Compound & Space group & Case & observed & Method & Remark & Result \\
\hline
Fe5Si & P-3m1 & - & - & r²SCAN & - & unit-cell edge length a 4.005 Å; unit-cell parameter c 4.947 Å; volumetric mass density 7.425 g cm⁻³; mean nearest-neighbor separation 2.441 Å \\
NbMo2O6 & P42/mnm & +1.5% biaxial strain in the (100) plane & - & r²SCAN & - & mean atomic volume 11.5 A^3/atom \\
Fe$_2$NiIrGe$_8$ & Immm, orthorhombic & - & - & SevenNet-l3i5 (machine-learned potential) & - & lowest optical-branch frequency at the BZ center (negative for an imaginary mode) -41.42 cm^-1 \\
Ni5CuGa4 & P4/mmm & -2.4% biaxial strain in the (001) plane, other dimensions held & - & r²SCAN & doubtful & strain energy E$_s$ 16.05 meV atom⁻¹ \\
Lu$_2$ScAlO$_6$ & C2/m, monoclinic & uniaxial strain ε = +3% along [010] & - & r²SCAN & - & electron band mass 0.64 mₑ \\
WSe$_2$ & P-6m2, hexagonal & at 1 GPa & WSe2 (P63/mmc) at ambient pressure: band gap = 1.21 eV (indirect, bulk) & HSE & - & computed bandgap 1.50 eV \\
Ni$_4$CrSe$_8$ & F-43m, cubic & - & - & GGA-PBEsol & not the ground state & density of states within about 0.4 eV of the Fermi energy 0.651 states/eV per atom; spin polarization ratio near the Fermi energy -4.44 %; highest spin moment of any atom 2.138 Bohr magnetons \\
Rh$_2$Zn$_3$Pt$_3$ & C222, orthorhombic & - & - & GGA-PBEsol & - & mean atomic volume 14.0 A^3/atom \\
Ba6As3P & Cm & - & - & PET-OMAD-S (machine-learned potential) & - & formation energy -1.04 eV per atom \\
SrBi$_2$O$_6$ & P-31m, trigonal & - & optical gap = 2.0 eV (diffuse reflectance) & GW (G0W0@r2SCAN) & - & computed bandgap 2.92 eV \\
V$_3$NiN & Pm-3m, cubic & - & - & GGA-PBEsol & - & Poisson's ratio ν$_H$ in the Hill approximation 0.311; isotropic aggregate V$_P$ 7.696 km/s; aggregate shear-wave velocity V$_S$ 4.028 km/s; Θ$_D$ (elastic) 599.0 K \\
Cu$_3$Co$_4$Ru & Cm, monoclinic & - & - & GGA-PBEsol & - & mean distance between the copper site and the 12 closest atoms 2.516 Å \\
InB$_2$ & P6/mmm, hexagonal & - & - & WC & - & bulk modulus B$_0$ 118 GPa \\
TaNbCN & R-3m, rhombohedral & uniaxial strain ε = +3.6% along [0001] & - & GGA-PBEsol & - & mean atomic volume 11.0 A^3/atom \\
Hf$_2$NbMo$_3$ & R-3m, rhombohedral & +1% biaxial strain parallel to (0001) & - & HSE & - & density of states within about 0.2 eV of the Fermi energy 0.458 states/eV per atom; strain energy E$_s$ 3.792 meV atom⁻¹; direction-averaged in-plane stress σ$_{ip}$ (positive for tension) 3.237 GPa \\
GeFe$_2$O$_4$ & Fd-3m, cubic & - & volume = 10.63 Å³/atom (diffraction) & GGA-PBEsol & - & mean atomic volume 10.4 A^3/atom \\
Cd$_3$Hg$_2$S$_5$ & Imm2, orthorhombic & - & - & BEEF-vdW & - & mean atomic volume 27.1 A^3/atom \\
Cs$_2$Te$_3$ & Cmc2$_1$, orthorhombic & uniaxial strain ε = -2% along [100] & - & SCAN & - & computed minimum vertical band gap 0.898 eV \\
SrGaTaO$_5$ & C2/c, monoclinic & uniaxial strain ε = -0.75% along [010] & - & HSE & - & computed bandgap 5.24 eV \\
MnPtTe & R3m, rhombohedral & - & - & PBEsol+DMFT & - & largest long-lived d-shell local moment in the paramagnetic state 4.712 Bohr magnetons; largest instantaneous d-electron local moment 4.743 Bohr magnetons \\
B$_6$N$_5$Sb & Cm, monoclinic & - & - & r²SCAN & doubtful: it includes the strain energy of another functional's geometry & formation energy -0.53 eV per atom \\
MgCdSi$_2$As$_4$ & Fmm2, orthorhombic & - & - & evGW@r2SCAN & - & computed bandgap 0.64 eV \\
Sr$_4$PdCuZn$_2$ & P-6m2, hexagonal & - & - & vdW-DF3-opt2 & - & density of states within about 0.4 eV of the Fermi energy 0.693 states/eV per atom \\
BeAg2SnSe4 & I-42m & (001)-plane biaxial strain: +2% & - & HSE & - & computed bandgap 0.66 eV \\